compound & symmetry & case & method & remark & result & measured \\
\hline
4H-gallium selenide & - & 2D slab, 1 layer thick & revPBE+D3(BJ) & - & electron affinity 3.52 eV & GaSe (phase not stated): electron affinity 3.35 eV \\
monoclinic InCsTe3(010) surface & P2_1/c & 19.9 Å thin film & rSCAN & doubtful: it includes the strain energy of another functional's geometry & surface energy 0.10 J/m2 & - \\
monoclinic strontium sulfite (SrSO3) & P2_1/m & vanadium atom occupying a S lattice site, 1/6 substitution & PBEsol & - & lattice constant a 4.299 Å; lattice constant b 5.357 Å; lattice constant c 6.378 Å; mean distance from the doped site to its 3 nearest neighbours 1.705 Å; change in volume per atom 1.680 % & - \\
Pb5S3Se2 & Immm & (010) surface, 9.2 Å film & PBEsol & - & ionization potential 4.55 eV & - \\
CuPt-ordered AlGaAs2 & - & - & PBE0@PBE & - & theoretical widest gap near the Fermi level 2.201 eV; theoretical gap between filled and empty levels 2.201 eV & - \\
CuIrAl & Pmmm & neutral C interstitial, 24-atom cell, from the pure elements & PBEsol & - & formation energy 1.45 eV & - \\
cubic Laves phase Pt2Na & - & neutral interstitial O, supercell of 24 atoms & r2SCAN & - & density of states within about 0.4 eV of the Fermi level 0.408 states/eV per atom & - \\
trigonal Al2VTi3C2 & P3m1 & Mn atom occupying a Ti lattice site (site 3 of 3), 1/12 substitution & r2SCAN & - & lattice constant a 3.002 Å; lattice constant c 13.52 Å; mean distance from the doped site to its 3 nearest neighbours 2.101 Å; change in volume per atom -0.740 % & - \\
α-tungsten(110) surface & - & 13.4 Å thin film & MACE-MPA-0 (machine-learned potential) & - & surface energy 3.26 J/m2 & W (Im-3m): mean surface energy 2.9 J/m² \\
rhombohedral Hf2CN & R-3m & Sn atom occupying a Hf lattice site, 25% Sn doping & PBE & - & density of states within about 0.4 eV of the Fermi level 0.051 states/eV per atom & - \\
SnSi2 & I-4m2 & (100) surface, 6.2 Å film, hydrogen-capped & PBE & - & electron affinity 3.66 eV & - \\
B2 CoAl & Pm-3m & - & PBEsol & - & Poisson's ratio (Hill average) 0.236; longitudinal speed of sound in a polycrystal 7.529 km/s; transverse speed of sound in a polycrystal 4.424 km/s; elastic Debye temperature 651.7 K & Debye temperature 630 K (calorimetric, adiabatic low-temperature calorimetry) \\
monoclinic SnGeBiSb3Te8 & Cm & - & PBE+D3(BJ) & - & density 6.756 g/cm³; mean distance to the nearest neighbour 2.992 Å; lattice constant a 27.44 Å; lattice constant b 4.304 Å; lattice constant c 7.468 Å; β of the conventional cell 95.32 ° & - \\
Ti2SnN3Br & P4/mmm & (110) surface, 4.3 Å film & PBE & - & ionization potential 4.95 eV & - \\
orthorhombic NiTh(100) surface & Pnma & 13.9 Å thin film & PBEsol & - & work function 2.80 eV & - \\
hexagonal magnesium sulfide (MgS) & P6_3mc & Ag atom occupying a Mg lattice site (site 1 of 2), 1/16 substitution & LDA & doubtful: it includes the strain energy of another functional's geometry & substitution energy 3.92 eV & - \\